Computed values

CsCl-type thallium chloride | PBEsol | volume per atom: 26.6 Å³/atom; vs experiment: volume = 29.68 Å³/atom (diffraction)